Calculated properties

| crystal | space group | system | method | remark | result | lab value |
|---|---|---|---|---|---|---|
| MgPbMn2Te4 | R3m | - | DFT (PBEsol) | not the ground state | E_form -0.14 eV/atom | - |
| ordered GaAs0.5Sb0.5 | No. 43 | I-4 atomic arrangement | r2SCAN meta-GGA | - | theoretical band gap Eg 0.58 eV | GaAs0.5Sb0.5 (alloy, F-43m): band gap = 0.81 eV |
| intermetallic CaIr2Al7 | No. 139 | - | MS-PBEl | - | DOS within ~0.2 eV of EF 0.483 states/eV per atom | - |
| γ-trigermanium tetranitride | No. 227 | -2.4% equibiaxial strain in (110) | r2SCAN meta-GGA | - | conduction-band effective mass 0.34 m0 | - |
| intermetallic MnFeAu4Pd3 | No. 2 | ordered P-1 structure with 100% unlike-atom pairs | HSE06 hybrid DFT | doubtful: it includes the strain energy of another functional's geometry | E_form -0.32 eV/atom | - |
| intermetallic MnFe5Ni | No. 160 | - | MEAM (force field) | - | mean atomic volume 11.8 Å^3/atom | - |
| intermetallic CuNi3Sn3 | No. 8 | - | r2SCAN meta-GGA | - | E_form -0.06 eV/atom | - |
| TiAlCr2N4 (titanium aluminum chromium nitride) | No. 25 | at 4.5 gigapascals | DFT (PBEsol) | - | optical reflectance for 589 nm light 42.88 %; real part of the complex refractive index at 589 nm 2.830; extinction coefficient k at 589 nm 2.269; real part of the complex refractive index at 193 nm 2.184; extinction coefficient k at 193 nm 1.862 | - |
| C10H6N4O4 | No. 69 | at 1.5 gigapascals | r²SCAN+D3(BJ) | - | distance from nitrogen to the furthest atom in its first coordination sphere 1.055 Å; volume strain εV -6.330 % | - |
| PbZn5S4Te2 | No. 146 | - | evGW0@r²SCAN | - | theoretical Eg (direct) 3.315 eV; median optical transition energy E_med 6.246 eV | - |
| Cr2Rh3 | I4/mmm | - | MACE-MPA-0 (machine-learned potential) | - | elastic stiffness constant C44 134.7 GPa; Voigt-Reuss-Hill Poisson ratio ν_VRH 0.251; polycrystalline P-wave velocity 5.896 km/s; polycrystalline transverse sound velocity 3.399 km/s; θD from the mean sound velocity 472.7 K | - |
| dihafnium nitride (Hf2N) | No. 136 | - | DFT (PBEsol) | - | mean atomic volume 15.1 Å^3/atom | - |
| TaVSi6C8 | No. 6 | uniaxial [100] strain of +3% | optB88-vdW | - | total magnetic moment per atom 0.06 μ_B/atom | - |
| Be2CuGaTe4 (beryllium copper gallium telluride) | No. 121 | - | SevenNet-l3i5 (machine-learned potential) | - | E_form -0.31 eV/atom | - |
| antifluorite rubidium(I) oxide | - | at 1.5 gigapascals | SCAN | - | mean atomic volume 24.3 Å^3/atom | Rb2O (Fm-3m) at ambient pressure: volume = 25.52 Å³/atom (diffraction) |
| intermetallic RhPt5 | No. 123 | +4.5% biaxial strain in (001), no Poisson relaxation | r2SCAN meta-GGA | doubtful | E_strained − E_unstrained 95.91 meV atom⁻¹ | - |